Computed values

CuLaOSe (#129), -1% equibiaxial strain in (001) by PET-OMAD-S (machine-learned potential) -> V/N 17.4 Å^3/atom; vs experiment: unstrained CuLaOSe (P4/nmm): volume 18.19 Å³/atom (diffraction)
ordered In0.75Ga0.25As (#156) by DFT (r2SCAN) -> V/N 27.1 Å^3/atom
TaWAl2N4 (P3m1) by PET-MAD-S 1.6 (machine-learned potential) -> V/N 11.4 Å^3/atom
ordered CdS0.5Te0.5 (#160), +3% uniaxial strain parallel to [1-100] by DFT (PBEsol) -> V/N 29.5 Å^3/atom
antifluorite PbMg2 by DFT-LDA -> V/N 26.0 Å^3/atom; vs experiment: volume 26.38 Å³/atom (293 K, diffraction)
RuY3 (#62), -1% equibiaxial strain in (001) by DFT (PBEsol) -> V/N 25.3 Å^3/atom
ZnHg2N2 (#139) by DFT (PBE) -> V/N 15.9 Å^3/atom
B2 W0.5Mo0.5 (#221), -3% uniaxial strain parallel to [111] by DFT (PBEsol) -> V/N 15.4 Å^3/atom
MnAuSb (#216) by DFT (PBE) (remark: not the ground state) -> V/N 22.3 Å^3/atom; vs experiment: volume 21.58 Å³/atom (diffraction)
Cs4CdNi3F12 (R-3m) by DFT (PBE) -> V/N 17.7 Å^3/atom; vs experiment: volume 16.70 Å³/atom (diffraction)
Ru2Sr3O7 (#139), -1.5% equibiaxial strain in (100) by DFT (PBE) -> V/N 13.2 Å^3/atom; vs experiment: unstrained Ru2Sr3O7 (I4/mmm): volume 12.96 Å³/atom (diffraction)
TaMoN2 (#194) by DFT (PBEsol) -> V/N 10.2 Å^3/atom
SrC2-I, +3% uniaxial strain parallel to [001] by DFT (PBEsol) -> V/N 18.9 Å^3/atom; vs experiment: unstrained SrC2 (I4/mmm): volume 19.09 Å³/atom (diffraction)
CsCl-type RuSi (Pm-3m) by RPBE -> V/N 12.9 Å^3/atom
GaY3N4 (P-43m) by SevenNet-l3i5 (machine-learned potential) -> V/N 16.8 Å^3/atom
rutile SnO2 (#136), +0.8% uniaxial strain parallel to [001] by optB88-vdW -> V/N 13.0 Å^3/atom; vs experiment: unstrained SnO2 (P42/mnm): volume 11.92 Å³/atom (diffraction)
wolframite-type MgWO4 (P2/c), -3% biaxial strain in the (010) plane by DFT (r2SCAN) -> V/N 10.6 Å^3/atom; vs experiment: unstrained MgWO4 (P2/c): volume 10.98 Å³/atom (diffraction)
Ba2HfZrTe6 (P-3m1), at 1 GPa by DFT (PBE) -> V/N 34.0 Å^3/atom
Cd3SSeTe (#44) by MACE-MPA-0 (machine-learned potential) -> V/N 30.8 Å^3/atom
L12 Ni3Ge, P = 4 GPa by PET-OMAD-S (machine-learned potential) -> V/N 10.7 Å^3/atom
Nb2TaN3 (#38), +4.5% uniaxial strain parallel to [010] by DFT (PBEsol) -> V/N 10.9 Å^3/atom
AgKBrI (#160), P = 1 GPa by DFT (PBE) -> V/N 32.1 Å^3/atom
HgCdMg2Te4 (#8), +2% equibiaxial strain in (010) by revPBE+D3(BJ) -> V/N 34.0 Å^3/atom
Se (#12) by DFT (PBEsol) -> V/N 21.8 Å^3/atom; vs experiment: Se (P21/c): volume 29.81 Å³/atom (299 K, diffraction)